First-principles data

the (100) Ti₂Cu surface (space group I4/mmm) (5.8 Å film) was studied in r2SCAN, where its work function equals 3.55 eV.
Measurements on CuInSe2 (I-42d) find an ionisation energy of 5.65 eV (single crystal, (011) face, photoelectron spectroscopy). The (11-20) surface of CuInSe2 (space group P3m1) (4.1 Å film) was studied in PBE+D3(BJ), where its ionization potential (IP) equals 5.04 eV.
Within PBEsol, the (112̄0) Ni₂AuAlSb₂ surface (space group R3m) (8.3 Å film) is found to have a specific surface energy of 1.05 J m-2.
An Ag(Pt) center (6-fold site) in BaPt₅ (space group P6/mmm) (6.67% Ag) was studied in r2SCAN, where its a equals 5.578 Å, its unit-cell edge length c equals 4.349 Å, its mean distance between the dopant and its 6 nearest neighbours equals 2.759 Å and its ΔV_atom/V_atom equals 0.632 %.
Within r²SCAN+rVV10, a two-dimensional crystal of NiPtO₄ (space group P2/m) (1 layer) is found to have an EA of 7.01 eV.
weberite-type La₃TaO₇ (space group Cmcm) was studied in PBEsol, where its ΔH_f equals -3.47 eV atom⁻¹.
An O(N) center (next to 3 Hf and 3 Zr) in Hf₂Zr₂CN₃ (space group R3̄m) (16.7% O) was studied in PBE, where its electronic density of states near the Fermi level (within about 0.4 eV) equals 0.301 states/eV per atom.
Within r2SCAN, the (010) TiVSi₄ surface (space group Amm2) (5.2 Å film) is found to have an electronic density of states near the Fermi level (within about 0.2 eV) of 0.644 states/eV per atom.
the (112̄0) HgZnTe₂ surface (space group P3m1) (4.5 Å film) was studied in HSEsol, where its ionization potential (IP) equals 6.05 eV.
Within PBE0+D3(BJ), Y₂ScInN₄ (space group I4̄m2) is found to have a theoretical band gap of 2.48 eV.
Within PBEsol, the (100) InGaP₂ surface (space group Pmn2₁) (8.0 Å film) is found to have a specific surface energy of 0.73 J m-2.
A N(O) center (site 3 of 6) in TaVO₅ (space group Pmm2) (10% N) was studied in r2SCAN, where its net spin magnetic moment per cell equals 1 μB.
The (100) surface of YNi2B2C (space group I4/mmm) (5.3 Å film) was studied in PBEsol, where its specific surface energy equals 2.44 J m-2.
Within PET-MAD-S 1.6 (machine-learned potential), the (101̄0) Pd₂In₃ surface (space group P3̄m1) (8.0 Å film) is found to have a specific surface energy of 1.23 J m-2.
Cu₃In₂AlO₆ (space group C2/m) was studied in PBEsol, where its shortest interatomic distance equals 1.800 Å.
Ti₂CoAl₃ (space group P4mm) was studied in LDA, where its electronic density of states near the Fermi level (within about 0.4 eV) equals 0.816 states/eV per atom.
Within PBE, a neutral N vacancy (next to 3 Si and 1 Zn) in ZnSiN2 (space group R3m) (under -1.2% of biaxial strain in the (0001) plane (on the ordered crystal's own axes), 28-atom cell, from the pure elements) (remark: doubtful: it includes the strain energy of another functional's geometry) is found to have a formation energy of 4.68 eV.
The (110) surface of zinc-blende BP (space group F-43m) (16.1 Å film) was studied in PBEsol, where its ionization potential (IP) equals 5.50 eV.
Within PET-OMat-S (machine-learned potential), Al₂InGa₂P₃As₂ (space group Cm) is found to have a ΔH_f of -0.41 eV atom⁻¹.
A Caᵢ⁰ center in LiCaSb (space group P4/nmm) (under +1% of biaxial strain in the (001) plane (on the ordered crystal's own axes), 24-atom cell, from the pure elements) was studied in PBEsol, where its formation energy equals 2.63 eV.
Within PBEsol+D3(BJ), the (100) Ga₃Al₂As₅ surface (space group Imm2) (8.1 Å film) is found to have an ionization potential (IP) of 5.15 eV.
Hg4SeS3 (space group P-43m) was studied in Stillinger-Weber (force field), where its E_mix (ref. HgS and HgSe, both F4̄3m) equals 2.910 meV per atom.
Within LDA, the (110) surface of Cd2SSe (space group P4/mmm) (11.1 Å film) is found to have a work function of 5.41 eV.
A Ta(Sn) center (site 1 of 2) in SnPtS₄ (space group P3m1) (1 in 6) was studied in PBE+D3(BJ) (remark: doubtful), where its net spin magnetic moment per cell equals 0.228 μB and its maximum local spin moment equals 0.073 μB.
the (010) yttrium hafnate surface (space group C2/m) (4.7 Å film) was studied in r2SCAN, where its specific surface energy equals 1.43 J m-2.
Within PBEsol, an In(Zn) center (site 2 of 5) in CdZn₅O₆ (space group P3m1) (6.67% In) is found to have a theoretical occupied-unoccupied gap of 0.000 eV.
Within optB88-vdW, a V(W)⁰ center (site 2 of 2) in Ti₂W₂Cu (space group Cm) (25-atom cell) is found to have an electronic density of states near the Fermi level (within about 0.4 eV) of 1.054 states/eV per atom.
Within PBEsol, the (11-20) surface of TiNbC2 (space group R-3m) (4.6 Å film) is found to have an average distance from each atom to its closest neighbor of 2.130 Å, a slab thickness between the outermost nuclei of 3.097 Å and a shortest interatomic distance of 2.069 Å.
the (001) NaCl-type tin antimonide surface (9.1 Å film) was studied in PBEsol, where its average distance from each atom to its closest neighbor equals 2.981 Å, its slab thickness between the outermost nuclei equals 6.029 Å and its shortest interatomic distance equals 2.947 Å.
In experiments on Mg0.25Zn0.75O (alloy, wurtzite, P63mc), the band gap is 3.8 eV (film, 300 K, optical absorption). A Cd(Mg) center in MgZn₃O₄ (space group P3m1) (1 in 4) was studied in PW91, where its theoretical largest E_g near the Fermi energy equals 1.178 eV and its theoretical occupied-unoccupied gap equals 1.178 eV.
Within LDA, the (001) surface of SnTe2 (space group Pa-3) (7.5 Å film) is found to have an EA of 4.04 eV.
Within r2SCAN, the (112̄0) GaAlP₂ surface (space group P3m1) (9.6 Å film) is found to have a specific surface energy of 0.88 J m-2.